crystal	symmetry	system	method	calculated band gap [eV]	experiment
Be3CdS3Se	R3m, no. 160	(11-20) slab, slab thickness = 9.0 Å	HSE03	2.5	-
strontium monotelluride (SrTe)	-	(110) film, thickness t ≈ 9 Å	GGA-PBE	1.7	-
AlCu	P4/mmm	(110) surface, 7.9 Å film	r²SCAN	0.0	bulk AlCu (body-centered orthorhombic): band gap = 0 eV (metallic, no gap)
yttrium orthoniobate (YNbO4)	P21, no. 4	(100) slab, slab thickness = 5.2 Å	PBE0@PBE	5.3	bulk YNbO4 (monoclinic fergusonite, C2/c): band gap = 4.56 eV (powder, 300 K, diffuse reflectance)
Al3InSb4	P-43m, no. 215	-	HSE06@PBE	1.5	-
3R-molybdenum(IV) telluride	R3m, no. 160	sheet, N = 2 layers	r2SCAN+rVV10	1.1	MoTe2 (P63/mmc): optical gap = 1.07 eV (film, 2 layers, room-temperature photoluminescence)
wurtzite InP	P63mc	(11-20) surface, 10.4 Å film	r²SCAN	1.7	InP (P63mc): band gap = 1.42 eV (nanostructure, 300 K, photoluminescence)
Mg2SnS3	P-3m1, no. 164	(10-10) slab, slab thickness = 6.6 Å	HSE06@PBE	3.0	-
Li3Al2	R-3m, no. 166	(0001) slab, slab thickness = 9.4 Å	r²SCAN	0.0	-
Ag2In3	P-3m1	-	GGA-PBEsol	0.0	-
Rb2SrZnF6	P4/mmm	-	PBE+D4	4.5	-
In2GaSb2As	Cm	(010) surface, 4.5 Å film	HSE06+D3(BJ)	1.8	-